Calculated properties

According to r²SCANh, Ca2O6SnTi in P2_1/c, #14 has a calculated Eg of 4.66 eV.
At the HSE06 level, IrO4V in P2/c, #13 shows a calculated Eg^dir of 0.41 eV.
According to GGA-PBE, Ba2BiO6Tm in C2/m, #12 (remark: 4f levels left out) has a calculated Eg of 1.78 eV.
According to r²SCAN+rVV10, Cu3Sb4Sc3 in I-43d, #220 has a V/N of 19.7 Å³ per atom.
According to r²SCAN+U, Fe9O10 in P-1, #2 has a calculated Eg^dir of 0.97 eV.
According to GGA-PBE, Co2EuP2 in I4/mmm, #139 has a shear elastic modulus of 46.1 GPa and a Young's modulus (Y) of 118 GPa.
At the r²SCAN+U+rVV10 level, CrBr2 in I41/a shows a site magnetic moment (max.) of 3.58 Bohr magnetons, a μ_0M_s of 0.00 T and an energetic preference for ferromagnetism over the lowest-lying alternative ordering of -1 meV per magnetic atom.
At the r²SCAN level, Cs2CrO4 in C2/m shows a density of 4.20 g/cm^3, a formation energy with respect to competing phases of 27 meV/atom and a crystal binding energy relative to isolated atoms of 4.46 eV atom⁻¹. In the lab, Cs2CrO4 (phase not stated) shows a density of 4.237 g/cm³ (orthorhombic).
At the GGA-PBEsol level, CdNa2Se2 in Ibam, #72 shows a density of 4.07 g/cm^3.
According to r²SCAN+rVV10, RbCrBr3 in C2/c has a magnetization M of 0.00 μB per atom.
According to G0W0 with the Bethe-Salpeter equation (from r²SCAN), K2O2 in Immm has a lowest direct excitonic transition energy from G₀W₀ and the Bethe–Salpeter equation of 3.51 eV and a calculated electron–hole binding energy counted in the optical gap E_opt of 1.92 eV.
According to r²SCAN+rVV10, BCsS2 in Immm, #71 has a magnetization M of 0.00 μB per atom.
According to r²SCAN+rVV10, KS2Sb in C2/c, #15 has a ΔHf of -0.87 eV atom⁻¹.
According to r²SCAN, BeAl2S4 in Pc has a density of 2.34 g/cm^3, a formation energy with respect to competing phases of 8 meV/atom and a crystal binding energy relative to isolated atoms of 4.50 eV atom⁻¹.
At the HSE06 level, AsK3O4 in I-43m, #217 shows a ΔHf of -1.67 eV atom⁻¹. Experiment gives AsK3O4 (phase not stated) a formation enthalpy of -1668.8 kJ/mol, or -2.1619 eV/atom (298 K).
At the HSEsol level, BiMgNa in P4/nmm, #129 shows a calculated Eg^dir of 0.74 eV, a density of 5.01 g/cm^3 and a formation energy with respect to competing phases of -96 meV/atom.
According to HSEsol, B2BeS4 in I-42m, #121 has a ΔHf of -0.64 eV atom⁻¹.
At the vdW-DF-cx level, cubic CaZrO3 in Pm-3m shows a density of 4.30 g/cm^3 and a formation energy with respect to competing phases of 200 meV/atom. In the lab, CaZrO3 (perovskite type, Pnma) shows a density of 4.621 g/cm³ (X-ray cell volume).
According to GGA-PBEsol, potassium yttrium sulfate (KY(SO4)2) in C2, #5 has a magnetization M of 0.00 μB per atom.
At the r²SCAN+U level, FeO6Sr2Ta in P2_1/c, #14 shows a V/N of 12.5 Å³ per atom. Experimentally, it has a volume of 12.57 Å³/atom (diffraction).
According to r²SCAN, CCs4O4 in Cmc2_1, #36 has a density of 4.30 g/cm^3, a formation energy with respect to competing phases of 44 meV/atom and a crystal binding energy relative to isolated atoms of 3.99 eV atom⁻¹.
At the r²SCAN level, MgCoRuSb in F-43m shows a density of 8.59 g/cm^3, a formation energy with respect to competing phases of 198 meV/atom, a crystal binding energy relative to isolated atoms of 3.89 eV atom⁻¹ and a total DOS at the Fermi energy of 0.23 per eV per atom.
At the GGA-PBE level, Rb2GeF6 in P-3m1 shows a ΔHf of -2.74 eV atom⁻¹.
According to r²SCAN, Co2Li11N7 in P1, #1 has a site magnetic moment (max.) of 2.05 Bohr magnetons, a μ_0M_s of 0.00 T and an energetic preference for ferromagnetism over the lowest-lying alternative ordering of -45 meV per magnetic atom.